{"formula": "rock-salt InN", "sg": "Fm-3m", "case": "(001) surface, 13.9 Å film", "xc": "PBEsol", "WF [eV]": 4.32}
{"formula": "FeAsS", "sg": "P21/c", "case": "(001) surface, 7.9 Å film", "xc": "PBEsol", "remark": "doubtful", "WF [eV]": 4.90}
{"formula": "TaNbC₂", "sg": "P6̄m2", "case": "(112̄0) facet, 9.2 Å film", "xc": "PBE", "WF [eV]": 4.06}
{"formula": "HfSSe", "case": "neutral Se vacancy in a sheet, 36-atom cell", "xc": "LDA", "WF [eV]": 5.09}
{"formula": "TaTiRu₂", "sg": "P4/mmm", "case": "(110) facet, 6.6 Å film", "xc": "PBE", "WF [eV]": 4.57}
{"formula": "TaS₂", "sg": "R3̄m", "case": "two-dimensional crystal, 4 layers", "xc": "MS2", "WF [eV]": 5.20, "experiment": "TaS2 (P63/mmc): work function = 5.6 eV"}
{"formula": "TiVO₄", "sg": "Cmmm", "case": "(100) facet, 12.9 Å film", "xc": "PBEsol", "WF [eV]": 5.69}
{"formula": "HfC", "case": "(110) film, about 14 Å thick, with Nb for the outermost Hf", "xc": "PBE", "WF [eV]": 4.25}
{"formula": "Ti₂O", "case": "film, in (101̄1) orientation,, about 11 Å thick", "xc": "r²SCAN", "WF [eV]": 3.47}
{"formula": "VSiC₂", "sg": "R3m", "case": "(112̄0) facet, 4.6 Å film", "xc": "PBEsol", "WF [eV]": 4.80}
{"formula": "ZrTi₂", "sg": "P6̄m2", "case": "(112̄0) facet, 11.7 Å film", "xc": "r²SCAN", "WF [eV]": 4.31}
{"formula": "Pd₂InSb", "case": "film, in (100) orientation,, about 8 Å thick (on the ordered crystal's own axes)", "xc": "r²SCAN", "WF [eV]": 4.48}
{"formula": "CeFeSi", "sg": "P4/nmm", "case": "(100) facet, 6.1 Å film", "xc": "PBE", "WF [eV]": 3.16}
{"formula": "δ-Al₃Ni₂", "sg": "P3̄m1", "case": "(0001) facet, 9.8 Å film", "xc": "PBE+D2", "WF [eV]": 4.05}
{"formula": "CoPdGeSi", "sg": "P21", "case": "(100) surface, 14.1 Å film", "xc": "PBEsol", "WF [eV]": 4.70}
{"formula": "TaSnSe₄", "sg": "P2/m", "case": "two-dimensional crystal, 1 layer", "xc": "LDA", "WF [eV]": 5.56}
{"formula": "InSb", "case": "film, in (100) orientation,, about 14 Å thick", "xc": "PBE+D3(BJ)", "WF [eV]": 4.31}
{"formula": "bcc Mo", "case": "(111) facet, 6.4 Å film", "xc": "revPBE", "WF [eV]": 3.28, "experiment": "work function = 4.3 eV (single crystal, (111) face, thermionic emission)"}
{"formula": "TiAg", "sg": "P4/nmm", "case": "(100) surface, 8.5 Å film", "xc": "PBE", "WF [eV]": 3.66}
{"formula": "WSn₂", "sg": "P6₂22", "case": "(0001) facet, 12.5 Å film", "xc": "r²SCAN", "WF [eV]": 4.16}
{"formula": "B20 RhSn", "case": "(001) facet, 7.6 Å film", "xc": "r²SCAN", "WF [eV]": 4.45}
{"formula": "NbW", "sg": "P2₁/m", "case": "(001) facet, 5.3 Å film", "xc": "PBE", "WF [eV]": 3.77}
{"formula": "CrZnTe₂", "sg": "R3̄m", "case": "(112̄0) facet, 3.9 Å film", "xc": "LDA", "remark": "not the ground state", "WF [eV]": 4.66}
{"formula": "MoP", "sg": "P6̄m2", "case": "(112̄0) facet, 9.6 Å film", "xc": "PW91", "WF [eV]": 4.58}
{"formula": "MoP2", "sg": "Cmc21", "case": "(010) surface, 11.2 Å film", "xc": "WC", "WF [eV]": 4.84}
{"formula": "TaNbP₂", "sg": "Pc", "case": "(010) facet, 4.7 Å film", "xc": "r²SCAN", "WF [eV]": 4.60}
{"formula": "WMoN₂", "sg": "P3m1", "case": "(112̄0) facet, 4.3 Å film", "xc": "r²SCAN", "WF [eV]": 3.48}
{"formula": "PdTe", "case": "(11-20) film, about 10 Å thick, with Ca for the outermost Pd", "xc": "HSE06", "remark": "doubtful: this k-mesh is coarse for a metal", "WF [eV]": 4.02}
{"formula": "NiCuAl₂", "sg": "P4/mmm", "case": "(110) facet, 6.2 Å film", "xc": "PBEsol", "WF [eV]": 4.71}
{"formula": "SrHfTe₆", "sg": "Amm2", "case": "two-dimensional crystal, 2 layers", "xc": "PBE+D3(BJ)", "remark": "doubtful", "WF [eV]": 4.39}
{"formula": "CePtSi2", "sg": "Cmcm", "case": "(001) surface, 4.2 Å film", "xc": "PBE", "WF [eV]": 4.10}
{"formula": "rutile VO₂", "sg": "P4₂/mnm", "case": "(100) facet, 4.5 Å film", "xc": "RPBE", "WF [eV]": 5.24, "experiment": "VO2 (P21/c): work function = 4.81 eV"}